Calculated properties

NbTa2N3 in No. 174, Ta-site Zr (3-fold site), 25% Zr-doped | PBE | cell parameter a 5.265 Å | lattice constant c 2.936 Å | average bond length at the dopant site (3 nearest neighbors) 2.129 Å | ΔV/V (per-atom volumes) 1.614 %
Ga2InPAs2 in No. 156, As-site Se (next to 1 Ga and 3 In), 12.5% Se-doped | PBEsol | cell parameter a 4.058 Å | lattice constant c 10.02 Å | average bond length at the dopant site (4 nearest neighbors) 2.643 Å | ΔV/V (per-atom volumes) 1.069 %
RuVTiC in No. 164 | PBEsol | cell parameter a 2.888 Å | lattice constant c 12.94 Å
B3 zinc oxide | PBEsol | cell parameter a 4.559 Å | calculated density 5.706 g/cc | average nearest-neighbor distance 1.974 Å | minimum nearest-neighbour distance 1.974 Å [measured: a = 4.47 Å (zinc-blende); ZnO (hexagonal (6mm), P63mc): density = 5.68 g/cm³ (single crystal)]
Cd4RbAs3 in No. 166, As-site C (4-fold site), 8.33% C-doped | PBEsol | cell parameter a 4.388 Å | lattice constant c 37.20 Å | average bond length at the dopant site (4 nearest neighbors) 2.222 Å | ΔV/V (per-atom volumes) -2.250 %
Ru2BiTiO6 in No. 146 | PBEsol | cell parameter a 5.135 Å | lattice constant c 15.14 Å | calculated density 7.998 g/cc | average nearest-neighbor distance 2.007 Å | mean nearest-neighbour (NN) distance of ruthenium for a coordination number of 6 2.078 Å
SnGeSi2O8 in No. 65 | PBE | cell parameter a 6.218 Å | b-axis lattice constant 6.370 Å | lattice constant c 5.796 Å
GeSi7 in No. 160, Ge-site Ga, 1 of 4 replaced | LDA | cell parameter a 3.839 Å | lattice constant c 37.77 Å | ΔV/V (per-atom volumes) 0.044 %
PtIr7 in No. 2, Pt-site Au, 1 of 4 replaced | PBE | cell parameter a 2.753 Å | b-axis lattice constant 4.757 Å | lattice constant c 9.116 Å | average bond length at the dopant site (12 nearest neighbors) 2.785 Å | ΔV/V (per-atom volumes) 0.427 %
PtAgCu2 in Pmm2 | r²SCAN | cell parameter a 2.766 Å | b-axis lattice constant 3.719 Å | lattice constant c 5.449 Å | calculated density 12.74 g/cc | average nearest-neighbor distance 2.587 Å | minimum nearest-neighbour distance 2.546 Å
MnMgS2 in No. 6 | PBE | cell parameter a 6.169 Å | b-axis lattice constant 3.531 Å | lattice constant c 6.852 Å
monoclinic aluminum niobate | PBEsol | cell parameter a 12.16 Å | b-axis lattice constant 3.769 Å | lattice constant c 6.475 Å | calculated density 4.322 g/cc | average nearest-neighbor distance 1.863 Å | angle β between the conventional lattice vectors a and c 107.8 ° [measured: a = 12.156, b = 3.735, c = 6.489 Å (X-ray powder diffraction, on the paper's own axes)]
rutile GeO2 in P42/mnm, Sb substituting for Ge, 25% Sb | PBEsol | cell parameter a 4.570 Å | lattice constant c 3.020 Å | average bond length at the dopant site (6 nearest neighbors) 2.047 Å | ΔV/V (per-atom volumes) 11.53 %
SnCdSb2 in No. 160, Sn-site Sc, 1 of 7 replaced | PBE | cell parameter a 4.686 Å | lattice constant c 22.81 Å | average bond length at the dopant site (4 nearest neighbors) 2.907 Å | ΔV/V (per-atom volumes) -0.485 %
tetragonal cesium hydrogen difluoride, F-site Cl, 1 of 16 replaced | PBEsol | cell parameter a 6.189 Å | lattice constant c 7.768 Å | average distance from the dopant site to its nearest neighbor 1.665 Å | ΔV/V (per-atom volumes) 3.841 %
SnTi3Se8, freestanding sheet | PBEsol | cell parameter a 7.182 Å | thickness d from the bottommost to the topmost atom 3.120 Å
CdZn2S3 in No. 36 | r²SCAN | cell parameter a 11.77 Å | b-axis lattice constant 6.800 Å | lattice constant c 6.396 Å | calculated density 4.403 g/cc | average nearest-neighbor distance 2.370 Å | minimum nearest-neighbour distance 2.335 Å
HgCd2Te3 in No. 156, Hg-site Tl, 1 of 4 replaced | PBEsol | cell parameter a 4.630 Å | lattice constant c 11.32 Å | average bond length at the dopant site (4 nearest neighbors) 2.983 Å | ΔV/V (per-atom volumes) 1.950 %
wurtzite boron phosphide in No. 186 | PBEsol | cell parameter a 3.180 Å | lattice constant c 5.275 Å
Al2AgPd4Li in No. 166, Ag-site Cu, 1 of 4 replaced | PBEsol | cell parameter a 4.267 Å | lattice constant c 21.09 Å | average bond length at the dopant site (14 nearest neighbors) 2.784 Å | ΔV/V (per-atom volumes) -1.264 %
SnGe2Si3N8 in Pm | PBEsol | cell parameter a 7.930 Å | b-axis lattice constant 3.044 Å | lattice constant c 7.990 Å
Sn2PdAu in No. 164 | PBE | cell parameter a 4.223 Å | lattice constant c 5.703 Å | calculated density 10.20 g/cc | average nearest-neighbor distance 2.800 Å | minimum nearest-neighbour distance 2.782 Å
pyrite-type copper ditelluride, Cu-site Co, 1 of 8 replaced | PBE | cell parameter a 6.612 Å | average bond length at the dopant site (6 nearest neighbors) 2.590 Å | ΔV/V (per-atom volumes) -1.898 %
Li2CuO2 (lithium cuprate) in No. 71 | PBE | cell parameter a 2.904 Å | b-axis lattice constant 3.721 Å | lattice constant c 9.325 Å [measured: a = 2.86 Å (295 K, powder XRD, on the paper's own axes)]